DFT results

MS1 gives a substitutional In impurity at the Cd site (InCd) (site 2 of 5) in monoclinic Cd₅ZnS₅Te [Cm] (with 10% indium) a theoretical maximum gap around the Fermi energy of 0.671 eV and a theoretical energy separation between the highest filled and lowest empty states of 0.000 eV. r2SCAN meta-GGA gives a substitutional Ge impurity at the In site (GeIn) (next to 3 As and 1 Sb) in trigonal In₂Al₆AsSb₇ [P3m1] (sublattice concentration 1/6) a theoretical maximum gap around the Fermi energy of 0.326 eV and a theoretical energy separation between the highest filled and lowest empty states of 0.000 eV. HSE06 hybrid DFT gives a neutral Te monovacancy (VTe) (next to 4 Hg) in orthorhombic Hg₃ZnTe₄ [Amm2] (32-atom supercell) a theoretical maximum gap around the Fermi energy of 1.072 eV and a theoretical energy separation between the highest filled and lowest empty states of 1.072 eV. HSE06+D3 gives orthorhombic ZnTeMoO₆ [P2₁2₁2] a volume per atom of 13 Å³ per atom. Experiment gives it a volume of 13.16 Å³/atom (293 K, diffraction). HSE06 hybrid DFT predicts that orthorhombic ZrPt₄Pd(010) surface [Cmcm] (film 5.9 angstroms in thickness) (remark: doubtful: it includes the strain energy of another functional's geometry) has a surface energy of 2.3 J/m². DFT (PBEsol) gives hexagonal IrCo₂Ni(112̄0) surface [P6̄m2] (film 7.8 angstroms in thickness) a vacuum work function of 4.7 eV. MACE-MPA-0 (machine-learned potential) predicts that a substitutional Na impurity at the Ca site (NaCa) in orthorhombic calcium metastannate (sublattice concentration 1/8) has a ΔE_sub of 3.8 eV. EV93 gives the (11-20) surface of FeCoNi2 [P-3m1] (7.4 Å film) a total magnetic moment per atom of 1.5 Bohr magnetons per atom.